DFT results

Calculations on TaMoN2 (P-3m1) with LDA (remark: doubtful: it includes the strain energy of another functional's geometry) yield an E_form of -1.1 eV/atom.
Calculations on Mn3CoNi8 (P4/mmm) with SevenNet-l3i5 (machine-learned potential) yield a volume of 11 Å3/atom.
Calculations on LaBiAl2O6 (R32) with LDA (remark: doubtful: it includes the strain energy of another functional's geometry) yield an E_form of -3.1 eV/atom.
Calculations on InNbP2I2 (P2/m) (at 3 gigapascals) with PBE+D3(BJ) yield a unit-cell edge length a of 5.892 Å, a lattice parameter b of 3.678 Å, a cell parameter along the c axis of 6.809 Å, a crystallographic density Dx of 6.019 g/cc, an average nearest-neighbour interatomic distance of 2.591 Å and a shortest bond length from Nb to its first coordination sphere of 2.432 Å.
Calculations on ordered Cd0.5Hg0.5Se0.5Te0.5 (R3m) (under biaxial strain of +3% in the (0001) plane, other dimensions fixed) with GGA-PBE yield an average nearest-neighbour interatomic distance of 2.801 Å, a shortest bond length from Se to its first coordination sphere of 2.753 Å and a longest Se–X distance (X = first-shell neighbor) of 2.812 Å.
Calculations on ScGaAl2O6 (R3) with GGA-PBE yield an E_form of -2.8 eV/atom.
Calculations on ordered MgS0.5Se0.5 (P3m1) with GGA-PBEsol yield a harmonic average of the effective mass of holes over crystal directions of 0.763 mₑ.
Calculations on In3Ga2Sb3As2 (Imm2) with PET-OMat-S (machine-learned potential) yield a volume of 31 Å3/atom.
Calculations on V6PtPd (Pm-3) ((001) biaxial strain, ε = -0.75%) with GGA-PBEsol yield a theoretical E_gap of 0.0 eV.
Calculations on platinum silicide (Fm-3m) with GGA-PBE yield a compression modulus of 164 GPa.
Calculations on TiSi3O8 (R3m) (-1.5% uniaxial strain along [1-100]) with GGA-PBEsol yield a harmonic average of the effective mass of holes over crystal directions of 1.443 mₑ, a ΔE vs. the undeformed cell of 1.469 meV/atom and a uniaxial stress (tension positive) of -1.609 GPa.
Calculations on Hf3CN2 (Cmcm) with PET-OMat-S (machine-learned potential) yield a Voigt–Reuss–Hill shear modulus of 161.9 GPa, a Young's modulus (Voigt–Reuss–Hill average) of 399.3 GPa, a largest normal-mode wavenumber at the simulation cell's Brillouin-zone center of 597.0 cm-1, a relative energy vs. I4/mmm ordering of -2.285 meV/atom, a ν_VRH of 0.233 and an aggregate compressional wave velocity VP of 5.912 km s⁻¹.
Calculations on TiGe (P4/nmm) with GGA-PBE yield an electronic DOS in a window of about ±0.2 eV centered on the Fermi energy of 0.641 states/eV per atom.
Calculations on MgSn5O6 (P4mm) with rev-vdW-DF2 yield a unit-cell edge length a of 3.865 Å, a cell parameter along the c axis of 14.40 Å, a crystallographic density Dx of 5.511 g/cc and an average nearest-neighbour interatomic distance of 2.178 Å.
Calculations on SnSTe (P3m1) (+2% axial strain in the [0001] direction) with PBE+D3(BJ) yield a volume of 26 Å3/atom.
With GGA-PBE, we obtain for CuGaSSe (P3m1) an electronic DOS in a window of about ±0.2 eV centered on the Fermi energy of 0.282 states/eV per atom and an average vF of 2.448 10⁵ m/s.
Calculations on Bi6Te5Se (P3m1) (+2% [1-100] uniaxial strain, lateral dimensions fixed) with LDA yield a ΔE vs. the undeformed cell of 3.340 meV/atom and a uniaxial stress (tension positive) of 1.617 GPa.
With LDA, we obtain for W3Ti2 (Fmmm) an electronic DOS in a window of about ±0.2 eV centered on the Fermi energy of 1.205 states/eV per atom.
Calculations on nickel disilicide (Fm-3m) (-4.5% axial strain in the [001] direction) with GGA-PBE (remark: without LO-TO splitting) yield a highest Γ-point phonon frequency of 373 cm-1.
Calculations on Ga3P2As (P3m1) with GGA-PBEsol yield a softest optical mode frequency at q = 0 (negative if unstable) of 62.62 cm-1.
With r²SCAN, we obtain for Na3ZnYSe4 (P-43m) (remark: doubtful) a harmonic average of the effective mass of holes over crystal directions of 1.406 mₑ.
With GGA-PBE, we obtain for Mn7FeNi8 (Fmmm) an aggregate compressional wave velocity VP of 5.264 km s⁻¹, an aggregate shear-wave velocity VS of 2.452 km s⁻¹ and a Debye characteristic temperature from elastic data of 355.7 K.
Calculations on wurtzite zinc sulfide (-0.5% axial strain in the [0001] direction) with Stillinger-Weber (force field) yield a volume of 20 Å3/atom. As measured, unstrained ZnS (P63mc) has a volume of 19.81 Å³/atom (diffraction).
Calculations on YSc2Al3N6 (C2/m) ((001) biaxial strain, ε = +1%) with GGA-PBEsol yield a softest optical mode frequency at q = 0 (negative if unstable) of -140.7 cm-1, a relative permittivity εr (electronic contribution, averaged over directions) of 8.081 and a directionally averaged long-wavelength refractive index of 2.843.
Calculations on Ni3Cu3Si2 (R-3m) with GGA-PBE yield a crystallographic density Dx of 7.690 g/cc, an average nearest-neighbour interatomic distance of 2.428 Å, a unit-cell edge length a of 3.995 Å, a cell parameter along the c axis of 19.82 Å and a mean Si-site bond distance (CN = 14) of 2.621 Å.
Calculations on 2H-tungsten disulfide with HSE06 yield a theoretical E_gap of 1.5 eV. In experiments on it, the band gap is 1.32 eV (indirect, bulk).
With HSE06, we obtain for Mn2BiI (P3m1) a theoretical direct gap Eg,dir of 1.320 eV and a largest local magnetic moment (spin contribution) of 4.393 Bohr magnetons.
Calculations on α-Ta2C (P-3m1) (+2% biaxial strain in the (0001) plane) with GGA-PBEsol yield a volume of 14 Å3/atom. In experiments on unstrained Ta2C (P-3m1), the volume is 13.77 Å³/atom (293 K, diffraction).
With GGA-PBEsol, we obtain for ordered GeS0.4Se0.4Te0.2 (R-3m) an E_form of -0.2 eV/atom.
Calculations on Al3B5N8 (Cm) (-1% axial strain in the [100] direction) with r²SCAN yield a volume of 7 Å3/atom.
With GGA-PBE, we obtain for CsCl-type MgAg (-1.5% axial strain in the [110] direction) a volume of 18 Å3/atom. Experiment gives unstrained MgAg (Pm-3m) a volume of 18.16 Å³/atom (diffraction).
With LAK, we obtain for Pd3Ni4Ge4Si (I4mm) (under biaxial strain of +2% in the (001) plane, other dimensions fixed) an electronic DOS in a window of about ±0.4 eV centered on the Fermi energy of 0.404 states/eV per atom.